Computed values

* GdSc2ZnN [#123]: PBEsol+U+D3(BJ) lowest optical phonon at the zone centre (negative if imaginary) 97.65 cm⁻¹
* ZrAg3 [#129]: PET-MAD-S 1.6 (machine-learned potential) elastic constant C44 52.65 GPa, Poisson's ratio (Hill average) 0.340, longitudinal speed of sound in a polycrystal 3.688 km/s, transverse speed of sound in a polycrystal 1.816 km/s, elastic Debye temperature 227.9 K
* Na2HI [P4/mmm]: r²SCANh onset of strong absorption (10 per μm) 4.514 eV, reflectance at 589 nm 7.913 %, refractive index at 589 nm 1.783, extinction coefficient at 589 nm 0.000, refractive index at 193 nm 1.702, extinction coefficient at 193 nm 0.551
* Nb2Co4Pt3 [#164]: LDA (remark: doubtful) lowest optical phonon at the zone centre (negative if imaginary) -100.8 cm⁻¹
* Ti4CoCu [#123], -1% biaxial strain in the (110) plane: EAM (force field) (remark: doubtful: it relaxed to a cell whose proportions differ from the given one's by over 8%) volume 15.4 Å³ per atom
* Sc3FeGa3Ge2 [#189], +2% biaxial strain in the (10-10) plane: r2SCAN density of states within about 0.2 eV of the Fermi level 0.246 states/eV per atom, energy relative to the unstrained cell 8.590 meV/atom, mean in-plane stress, positive in tension 3.921 GPa
* Zr4Co3As6P2 [#115]: PBE volume 16.8 Å³ per atom
* Ga3AlPSb3 [#160]: PET-OMAD-S (machine-learned potential) volume 26.5 Å³ per atom
* Rh3Zn2Sb [#164], -1.6% uniaxial strain along [11-20]: r2SCAN mean transverse strain 0.884 %
* Hf3NbCN3 [#38], -1% biaxial strain in the (001) plane: HSE06 density of states within about 0.2 eV of the Fermi level 0.244 states/eV per atom, energy relative to the unstrained cell 5.076 meV/atom, mean in-plane stress, positive in tension -7.305 GPa
* Ga2Se3 [P61]: r2SCAN mean electron effective mass 0.18 electron masses
* KNaSr2Cl6 [#146], +0.75% uniaxial strain along [11-20]: HSE06 volume 31.7 Å³ per atom
* K6ZnCdH10 [#121], +2% biaxial strain in the (001) plane, other dimensions held: r2SCAN mean electron effective mass 0.63 electron masses
* SrTaNO2 [#46], -3% biaxial strain in the (001) plane: GW (G0W0@PBEsol) calculated smallest direct gap 1.853 eV [experiment: unstrained SrTaNO2 (alloy, I4/mcm): band gap = 2.2 eV]
* ZrSeTe [#24]: r2SCAN median energy of the optical transitions 3.831 eV
* Sc4SbTe3 [#25]: MACE-MPA-0 (machine-learned potential) lowest optical phonon at the zone centre (negative if imaginary) 42.14 cm⁻¹
* VW3O8 [Immm], -3.6% uniaxial strain along [001]: r2SCAN longest distance from W to its first shell of neighbours 2.065 Å, mean transverse strain 0.900 %
* CrMnRh4Al2 [#123]: PBEsol (remark: without LO-TO splitting) highest zone-center phonon frequency 353 cm⁻¹
* MgPb5Se6 [R32]: PBEsol calculated smallest direct gap 1.144 eV
* Pt2Si3 [#194]: rSCAN density of states within about 0.2 eV of the Fermi level 0.255 states/eV per atom
* Hf2VRu [#123], on the lattice of Hf2TaRu: r2SCAN mean distance to the nearest neighbour 2.857 Å, mean distance from the V site to its 14 nearest neighbours 3.111 Å
* chalcopyrite CdGeP2, +4.5% biaxial strain in the (001) plane: HSE06 calculated band gap 1.32 eV [experiment: CdGeP2 (chalcopyrite, I-42d): band gap = 1.72 eV (300 K, direct, undoped)]
* B20 MnSi, +1% uniaxial strain along [001]: EV93 density of states within about 0.2 eV of the Fermi level 0.524 states/eV per atom, spin polarisation near the Fermi level -67.89 %, largest spin moment on one atom 1.074 μB [experiment: unstrained MnSi (B20, P213): ordered moment = 0.4 μB (for Mn, approximate, low-temperature helical phase)]
* CaReF6 [#148]: LDA net magnetic moment 0.38 μB per atom
* DyAuPb [#216]: r2SCAN volume 26.6 Å³ per atom [experiment: volume = 25.38 Å³/atom (diffraction)]
* FeNiGa2 [#123]: PBEsol formation energy -0.29 eV per atom
* Ta2Co9Ni [#123]: EAM (force field) elastic constant C44 108.2 GPa, Poisson's ratio (Hill average) 0.332, longitudinal speed of sound in a polycrystal 5.241 km/s, transverse speed of sound in a polycrystal 2.627 km/s, elastic Debye temperature 383.6 K
* TiSn2O6 [#162], P-31m order with 33% unlike pairs: r2SCAN (remark: doubtful: a label or description may not fit the structure that was computed) energy relative to the P-31m order with 67% unlike pairs -67.01 meV/atom
* C4H7N3Se2 [#14]: r²SCAN+rVV10 (remark: doubtful: the cells may differ in a second way, such as a distortion that only some of them made, so their differences needn't come from the stated change) mean electron effective mass 0.54 electron masses
* K2SeCl2Br4 [I4/m]: TM volume 28.9 Å³ per atom
* MoWC2 [#187], on the lattice of NbMoC2: MACE-MPA-0 (machine-learned potential) shear modulus (Hill average) 158.9 GPa, Young's modulus (Hill average) 411.4 GPa, elastic constant C11 546.0 GPa, elastic constant C12 170.1 GPa, elastic constant C13 220.4 GPa, elastic constant C33 734.8 GPa
* Ga4Sb3N [#221]: PET-OMat-S (machine-learned potential) bulk modulus 50 GPa